- Mo-Cr-Al compound MoCr₄Al in F-43m, +1.5% uniaxial strain along [110]: DFT-PBEsol volume 12.6 Å³/atom
- Ti-Nb-Co-Cu compound TiNb₃Co₇Cu in R3m: DFT-r2SCAN volume 12.4 Å³/atom
- As2 B5 N3 in Cm: GFN1-xTB (tight binding) volume 8.6 Å³/atom
- PbMgSnS₃ (lead magnesium tin sulfide) in P3m1: DFT-PBEsol volume 22.4 Å³/atom
- CuZn2AlTe4 in C2: SevenNet-0 (machine-learned potential) volume 28.8 Å³/atom
- Co-Pt-Ni compound CoPt₄Ni₃ in I4/mmm, at 1.5 GPa: SevenNet-0 (machine-learned potential) volume 13.3 Å³/atom
- Ba2 H1 I1 O1 in P-1, P-1 order with 43% unlike pairs: DFT-PBEsol (remark: doubtful: it relaxed to a cell whose proportions differ from the given one's by over 8%) volume 28.6 Å³/atom
- UTi2 in Fd-3m: SevenNet-l3i5 (machine-learned potential) volume 20.1 Å³/atom
- BaZrO₃ (barium zirconium oxide) in I4/mcm: PET-OMat-S (machine-learned potential) (remark: doubtful) volume 15.2 Å³/atom; vs observed: BaZrO3 (Pm-3m): volume 14.73 Å³/atom (diffraction)
- NiGe₂ (nickel digermanide) in I4/mmm: DFT-r2SCAN volume 14.8 Å³/atom
- ZrFe₆P₄ (zirconium iron phosphide) in P-6m2: DFT-r2SCAN volume 11.3 Å³/atom
- Pt4AsN7 in R3: DFT-r2SCAN volume 10.6 Å³/atom
- Co1 Ge2 Pd1 Si2 in R-3m: MACE-MPA-0 (machine-learned potential) volume 15.7 Å³/atom
- Al4Ti3C6 in R-3m: DFT-r2SCAN volume 10.8 Å³/atom
- W2Ru2Cu3Ni in Fmmm: DFT-PBEsol volume 12.8 Å³/atom
- Pb₂MgSe₃ (lead magnesium selenide) in Immm, +2% biaxial strain in the (001) plane: DFT-r2SCAN volume 27.3 Å³/atom